We ran MS-B86bl on L12 TiCo3 in Pm-3m (remark: doubtful) and found that its volume is 11.6 Å³ per atom. Experiment gives it a volume of 11.80 Å³/atom (diffraction).

We ran r²SCAN on CuNiRu in P4mm and found that its volume is 12.0 Å³ per atom.

When As2BaMg2O8 in R-3 (under an applied pressure of 4.5 GPa) is calculated with SevenNet-l3i5 (machine-learned potential), the volume is 12.6 Å³ per atom.

When Al3Co2Mn in P4/mmm is calculated with PET-OMat-S (machine-learned potential), the volume is 12.1 Å³ per atom.

We ran r²SCAN on CdO3V in Cmcm and found that its volume is 16.2 Å³ per atom. When CdO3V (Pnma) is measured, the volume is 13.39 Å³/atom (diffraction).

We ran r²SCAN+D3(BJ) on Hf2N2Se in P63/mmc and found that its volume is 14.8 Å³ per atom.

We ran MACE-MPA-0 (machine-learned potential) on HgSe2Zn in Pmc21 and found that its volume is 27.1 Å³ per atom.

When AgCuIn2SeS3 in P1 is calculated with HSE, the volume is 23.9 Å³ per atom.

When Cr2Ti in Fd-3m (-3% (001) biaxial strain) is calculated with GGA-PBEsol, the volume is 12.6 Å³ per atom. Experimentally, unstrained Cr2Ti (P63/mmc) has a volume of 14.05 Å³/atom (diffraction).

We ran rVV10 on TiSSe in P-3m1 and found that its volume is 21.1 Å³ per atom.

We ran GGA-PBEsol on Pt2Mo-type MoNi2 in Immm (-3% biaxial strain in the (001) plane) and found that its volume is 11.5 Å³ per atom.

When PtNiGeSi in Pmm2 is calculated with GGA-PBEsol, the volume is 13.7 Å³ per atom.

We ran r²SCAN on MgTiF6 in Fm-3m and found that its volume is 14.1 Å³ per atom.

We ran r²SCAN on Mo2RuTi in Immm and found that its volume is 15.1 Å³ per atom.

When GeO4Ti in Cc is calculated with r²SCAN, the volume is 20.3 Å³ per atom.

When F2GePb2Te2 in P-4m2 is calculated with PBEsol+SOC, the volume is 25.0 Å³ per atom.

When scrutinyite (lead dioxide) ([100] axis strained uniaxially by +0.5%) is calculated with LDA, the volume is 13.3 Å³ per atom. In the lab, unstrained PbO2 (Pbcn) shows a volume of 13.49 Å³/atom (diffraction).

We ran PET-OMat-S (machine-learned potential) on AgAl2Ti in Fm-3m and found that its volume is 16.4 Å³ per atom.

When B2Ta3 in P4/mbm is calculated with SevenNet-0 (machine-learned potential), the volume is 12.8 Å³ per atom.

When γ-H4IN is calculated with LDA, the volume is 12.1 Å³ per atom.

When CuNiTe in F-43m (under an applied pressure of 10 GPa) is calculated with SevenNet-l3i5 (machine-learned potential), the volume is 15.5 Å³ per atom.

We ran rVV10 on C2HgN2S2 in C2/m (at 0.5 GPa) and found that its volume is 19.1 Å³ per atom. In experiments on C2HgN2S2 (C2/m) at ambient pressure, the volume is 20.12 Å³/atom (diffraction).

We ran MACE-MPA-0 (machine-learned potential) on InPbSb in P3m1 and found that its volume is 32.2 Å³ per atom.

When BiSbSTe2 in Cm (+2% uniaxial strain along [010]) is calculated with r²SCAN+D3(BJ), the volume is 31.1 Å³ per atom.

When AsGa2N in R3m is calculated with r²SCAN, the volume is 16.7 Å³ per atom.

When Se2TeZn3 in P3m1 is calculated with PET-OMat-S (machine-learned potential), the volume is 25.6 Å³ per atom.

When AuNi2Sn2 in P3m1 is calculated with MACE-MPA-0 (machine-learned potential), the volume is 17.4 Å³ per atom.

We ran GGA-PBEsol on LuP2Ti2Zr in I4mm and found that its volume is 16.5 Å³ per atom.

We ran r²SCAN on Mg2CuGaSe4 in I-42m and found that its volume is 24.0 Å³ per atom.

We ran GFN1-xTB (tight binding) on As2In4PSb in P-4m2 and found that its volume is 29.2 Å³ per atom.

When GeNi2Si5Sr2 in Amm2 (under an applied pressure of 4 GPa) is calculated with HSE, the volume is 16.6 Å³ per atom.

When Ca2SeTe in R3m is calculated with GGA-PBEsol, the volume is 28.4 Å³ per atom.